C6H10FNO4 (P-1): calculated and measured properties

Volume
- calculated, r2SCAN+rVV10: 8.57 Å³/atom
- experiment: 9.07 Å³/atom (120 K, diffraction)